compound & symmetry & case & functional & remark & result & observed \\
\hline
beta′-AgZn & - & - & rSCAN & - & mean density of states in a window of roughly ±0.2 eV centred on E_F 0.231 states/eV per atom; Fermi-surface average of v_F 14.74 10⁵ m/s & - \\
MgZnO2 & P3m1, #156 & - & r²SCAN+D4 & - & volume per atom 11.7 Å³/atom & - \\
matlockite-type BaFI & P4/nmm, #129 & +0.8% uniaxial deformation along [100] & DFT (PBEsol) & - & static dielectric constant κ 9.9 & unstrained BaFI (P4/nmm): static permittivity 8.8 \\
ZnAl2ZrN4 & Pm & - & DFT (PBE) & doubtful & harmonic average of the effective mass of holes over crystal directions 2.302 mₑ & - \\
HfZr2GeS8 & Pmm2, #25 & - & MACE-MPA-0 (machine-learned potential) & doubtful: it relaxed to a cell whose proportions differ from the given one's by over 8%; without LO-TO splitting & top zone-centre optical mode 360 cm-1 & - \\
InScAl2O6 & P21/c, #14 & - & DFT (PBE) & without LO-TO splitting & top zone-centre optical mode 769 cm-1 & - \\
NaCrN2 & I-42d & -1.6% biaxial strain in the (001) plane & DFT (PBE) & - & mean density of states in a window of roughly ±0.2 eV centred on E_F 0.402 states/eV per atom; spin polarization around the Fermi energy 45.76 %; largest single-site spin moment (m_max) 1.027 μ_B; ΔE vs. the undeformed cell 2.257 meV per atom; mean in-plane stress (negative in compression) -1.542 GPa & - \\
h-BN & P63/mmc & -1% biaxial strain in the (0001) plane & rev-vdW-DF2 & - & volume per atom 8.7 Å³/atom & unstrained BN (P63/mmc): volume 9.04 Å³/atom (diffraction) \\
Sn2Ge5Si5 & P1, #1 & - & PET-OMAD-S (machine-learned potential) & - & Debye temperature derived from elastic moduli 326.6 K & - \\
Mn2FeCo & P4/mmm, #123 & - & MEAM (force field) & - & modulus of rigidity (Hill average) 53.58 GPa; VRH Young's modulus 145.2 GPa; elastic stiffness coefficient c11 188.2 GPa; elastic stiffness coefficient c12 160.7 GPa; elastic stiffness coefficient c13 144.6 GPa; elastic stiffness coefficient c33 222.7 GPa & - \\
LaLuTa2O8 & C2, #5 & +2% (001) biaxial strain, out-of-plane dimension fixed & DFT (PBE) & doubtful & harmonic average of the effective mass of holes over crystal directions 1.918 mₑ; ΔE vs. the undeformed cell 8.237 meV per atom & - \\
TiHfO4 & Cmmm, #65 & - & DFT (PBEsol) & - & electron effective mass m* 0.97 mₑ & - \\
LiBiHfZrO6 & I-4, #82 & - & DFT (PBE) & - & E_f -2.58 eV atom⁻¹ & - \\
4H-SiC & P63mc & -1% uniaxial strain along [0001] & DFT (PBEsol) & - & calculated bandgap energy 2.13 eV & unstrained SiC (4H, P63mc): band gap 3.26 eV (300 K) \\
hexagonal gallium nitride & - & - & PET-MAD-S 1.6 (machine-learned potential) & - & volume per atom 11.4 Å³/atom & volume 11.52 Å³/atom (diffraction) \\
MgCdZn2Se4 & Pm, #6 & -0.8% biaxial strain parallel to (001) & DFT (PBE) & - & lattice parameter a 6.823 Å; unit-cell parameter b 4.143 Å; unit-cell edge length c 7.276 Å; crystallographic density D_x 4.710 g/cm3; ⟨d_NN⟩ 2.516 Å; shortest Zn–X distance (X in the first shell) 2.469 Å & - \\
ZrWC2 & R-3m & - & DFT (PBE) & - & volume per atom 11.6 Å³/atom & - \\
Sr2HfZrO6 & P4/mmm, #123 & - & DFT (PBEsol) & - & volume per atom 13.9 Å³/atom & - \\
Fe2Ni & P-3m1, #164 & - & DFT (PBE) & - & net magnetic moment μ 1.91 Bohr magnetons per atom & - \\
Na3Mn2Ag2O6 & P-31m, #162 & - & PBE+U & - & E_f -1.26 eV atom⁻¹ & - \\
BaCoOSe & Cmcm, #63 & - & SevenNet-l3i5 (machine-learned potential) & - & softest optical mode frequency at q = 0 (negative if unstable) 48.02 cm-1 & - \\
MnPtGeSi & P21, #4 & - & DFT (PBEsol) & - & mean density of states in a window of roughly ±0.2 eV centred on E_F 0.369 states/eV per atom; spin polarization around the Fermi energy -14.07 %; largest single-site spin moment (m_max) 1.299 μ_B & - \\
Ca2Cd6SiGe & P4mm & -1.6% uniaxial strain along [001] & DFT (PBEsol) & - & lattice parameter a 6.221 Å; unit-cell edge length c 5.912 Å; crystallographic density D_x 6.207 g/cm3; ⟨d_NN⟩ 2.755 Å; shortest Ge–X distance (X in the first shell) 2.563 Å; maximum first-shell Ge–neighbour separation r_max 2.748 Å & - \\
SrCaSn2O6 & I-42m, #121 & - & DFT (PBEsol) & - & E_f -2.33 eV atom⁻¹ & - \\